First-principles data

| compound | space group | case | method | result | measured |
|---|---|---|---|---|---|
| chalcopyrite cadmium germanium arsenide | I-42d, #122 | - | DFT-r2SCAN | compression modulus 61 GPa | bulk modulus = 69.9 GPa (from the measured elastic constants of Hailing et al. 1982) |
| delta′-LiAl3 | Pm-3m, #221 | - | PBE+D3 | compression modulus 72 GPa | - |
| Tl-2212 (Tl-2212) | - | - | PBE0 | calculated band gap 1.98 eV | - |
| Ba2B6O9(OH)4 | P2_1, #4 | - | BLYP | ΔHf -2.32 eV per atom | - |
| double perovskite Cs2TlAgBr6 | - | - | HSE06, corrected for spin-orbit coupling | ΔHf -1.13 eV per atom | - |
| B1 lithium hydride | - | - | revPBE+D3 | longitudinal wave velocity vl 11.2 km/s; shear-wave speed 7.78 km/s; Debye temperature (ΘD) 1325 K | longitudinal speed of sound = 10.15 km/s (polycrystal, 298 K, 7Li isotope, Voigt average of single-crystal constants, ultrasound), transverse speed of sound = 7.18 km/s (polycrystal, 298 K, 6Li isotope, ultrasound), Debye temperature = 1135 K (from elastic constants, from ultrasonic elastic constants) |
| scheelite-type calcium molybdate | I4_1/a, #88 | - | vdW-DF3-opt2 | stiffness matrix element C33 129 GPa; stiffness matrix element C44 35.6 GPa; stiffness matrix element C66 43.9 GPa | C33 = 126.5 GPa (tetragonal, single crystal, 298 K), C44 = 36.9 GPa (single crystal, 293 K), C66 = 45.1 GPa (single crystal) |
| pyrite-type RhSe2 | Pa-3 | - | r2SCAN+D4 | Rh spin moment 0.00 μB | - |
| Cs2Hg3I8 | Cm, #8 | - | DFT-r2SCAN | calculated band gap 2.07 eV | - |
| ZnWO4 | P2/c | - | DFT-r2SCAN | ε_inf 4.85 | - |
| L12 TiRh3 | - | - | OFR2 | ΔHf -0.64 eV per atom | - |
| double perovskite lanthanum magnesium titanate | - | - | r2SCAN+D3 | εs 30.8 | static permittivity = 27.6 (powder, microwave resonator) |
| half-Heusler LuPtBi | - | - | AM05 | mean atomic volume 23.8 Å³ per atom | - |
| LuMnO3 | P63cm | - | revPBE+D3 | mean atomic volume 12.0 Å³ per atom | volume = 11.96 Å³/atom (293 K, diffraction) |
| GdAg2 | I4/mmm | - | revPBE+D3 | Gd spin moment 7.01 μB | - |
| pyrite-type osmium diselenide | - | - | DFT (LDA) | ΔHf -0.27 eV per atom | formation enthalpy = -28.7 kcal/mol, or -0.415 eV/atom (298 K) |
| dimorphite (tetraarsenic trisulfide) | Pnma, #62 | - | MS2 | unit-cell parameter a 9.410 Å; unit-cell parameter b 8.314 Å; unit-cell parameter c 10.645 Å | a = 11.21, b = 9.9, c = 6.58 Å (diffraction, on the paper's own axes) |
| LiF | Fm-3m | - | vdW-DF3-opt2 | longitudinal wave velocity vl 7.38 km/s; shear-wave speed 4.50 km/s; Debye temperature (ΘD) 734 K | longitudinal speed of sound = 7.203 km/s (rock salt, 297 K, adiabatic, Hill average from single-crystal constants, resonance), transverse speed of sound = 4.29 km/s (298 K), Debye temperature = 730 K (calorimetric, near 0 K, from T^3 law) |
| aluminum nitride | F-43m, #216 | - | B3LYP | unit-cell parameter a 4.385 Å | a = 4.38 Å (zincblende) |
| MAX-phase V2GeC | - | - | RPBE | stiffness matrix element C33 269 GPa; stiffness matrix element C44 129 GPa; stiffness matrix element C66 85.6 GPa | - |
| magnesium chromite | Cmcm, #63 | - | r2SCAN+rVV10 | compression modulus 210 GPa | bulk modulus = 185.4 GPa (with its pressure derivative fixed at 4, by x-ray diffraction under pressure) |
| antiferroelectric orthorhombic sodium niobate | Pbcm, #57 | - | r2SCAN+D4 | calculated band gap 2.92 eV | band gap = 3.3 eV (perovskite) |
| cubic Cs2KMnF6 | - | - | r2SCAN+U | compression modulus 39 GPa | - |
| rhodium triarsenide | Im-3, #204 | - | vdW-DF2 | ΔHf -0.28 eV per atom | - |
| osmium dioxide | P4_2/mnm, #136 | - | r2SCAN+D4 | calculated band gap 0.00 eV | - |
| monoclinic chromium(II) sulfide | - | - | vdW-DF2 | Cr spin moment 3.26 μB | ordered moment = 3.4 μB (monoclinic, for Cr, neutron diffraction) |
| Co3Sn2S2 | R-3m, #166 | - | DFT (LDA) | ΔHf -0.49 eV per atom | - |
| BaYb2CuO5 | Pnma | - | r2SCAN+D4 | mean atomic volume 13.1 Å³ per atom | volume = 13.28 Å³/atom (diffraction) |
| diamond-cubic germanium | Fd-3m, #227 | - | HSEsol | calculated band gap 0.78 eV | - |
| wurtzite ZnO | P63mc | - | HSEsol | calculated band gap 2.47 eV | band gap = 3.25 eV (direct) |
| PbVO3Cl | Pnma, #62 | - | rVV10 | ΔHf -2.08 eV per atom | - |
| NaB15 | Imma, #74 | r²SCAN-relaxed geometry | DFT-HSE06 | calculated minimum vertical gap between the valence and conduction bands 0.46 eV | - |